Relaxed structures from a DFT study of ZnO (P63mc) with Hf on 6.25% of the Zn sites (2.6×10²¹ cm⁻³); periodic array of neutral dopants, at the undoped r2SCAN lattice

They can include metastable forms, forms that only their symmetry keeps from distorting, and reference structures, such as a clean host or a free molecule. Many lattices were held, and may come from another functional.

A doped cell (HfZn15O16), relaxed in r2SCAN on the undoped crystal's lattice:
{"group": "P3m1", "cell": {"a": 6.471, "c": 10.423}, "sites": [["Hf", "1c", "2/3", "1/3", 0.9685], ["O", "1b", "1/3", "2/3", 0.4384], ["O", "1b", "1/3", "2/3", 0.9356], ["O", "1c", "2/3", "1/3", 0.164], ["O", "1c", "2/3", "1/3", 0.757], ["O", "3d", 0.1665, 0.333, 0.191], ["O", "3d", 0.1681, 0.3363, 0.6849], ["O", "3d", 0.3178, 0.1589, 0.9409], ["O", "3d", 0.3378, 0.1689, 0.4376], ["Zn", "1b", "1/3", "2/3", 0.2516], ["Zn", "1b", "1/3", "2/3", 0.7452], ["Zn", "1c", "2/3", "1/3", 0.5008], ["Zn", "3d", 0.1672, 0.3344, 0.4936], ["Zn", "3d", 0.1711, 0.3422, 0.0056], ["Zn", "3d", 0.3205, 0.1603, 0.7359], ["Zn", "3d", 0.3354, 0.1677, 0.2497]]}
